{"compound": "cinnabar-type HgSe", "space_group": "P3221", "method": "DFT (r2SCAN)", "electron effective mass [electron masses]": 0.54, "experiment": "HgSe (zinc blende, F-43m): electron mass 0.03 m_e"}
{"compound": "SnPtSe4", "system": "free-standing 2D crystal, biaxial strain ε_∥ = +2%", "method": "optB88-vdW", "electron affinity [eV]": 4.98}
{"compound": "CsCNS", "space_group": "Pnma", "system": "(001) in-plane biaxial strain of +1%", "method": "PBE+D3(BJ)", "electron effective mass [electron masses]": 0.88}
{"compound": "TaWS2Se2", "system": "free-standing 2D crystal", "method": "DFT (PBEsol)", "density of states within about 0.2 eV of the Fermi level [states/eV per atom]": 0.489}
{"compound": "CoAl", "space_group": "Imma", "method": "DFT (PBE)", "density [g/cm³]": 5.870, "mean distance to the nearest neighbour [Å]": 2.463, "lattice constant a [Å]": 5.155, "lattice constant b [Å]": 7.658, "lattice constant c [Å]": 4.925, "experiment": "CoAl (B2, Pm-3m): density 6.14 g/cm³ (from lattice parameters)"}
{"compound": "YAgTi2O6", "space_group": "Pmn21", "method": "SevenNet-0 (machine-learned potential)", "formation energy [eV per atom]": -2.73}
{"compound": "TaNbCN", "space_group": "P3m1", "system": "+1% uniaxial strain along [1-100]", "method": "DFT (PBE)", "lattice constant a [Å]": 3.026, "lattice constant c [Å]": 5.743, "density [g/cm³]": 11.01, "mean distance to the nearest neighbour [Å]": 2.247, "shortest distance from C to its first shell of neighbours [Å]": 2.242, "longest distance from C to its first shell of neighbours [Å]": 2.253}
{"compound": "AlNi", "space_group": "R-3m", "system": "(0001) in-plane biaxial strain of +1.5%", "method": "PET-MAD-S 1.6 (machine-learned potential)", "volume [Å³ per atom]": 12.5, "experiment": "unstrained AlNi (Pm-3m): volume 11.96 Å³/atom (diffraction)"}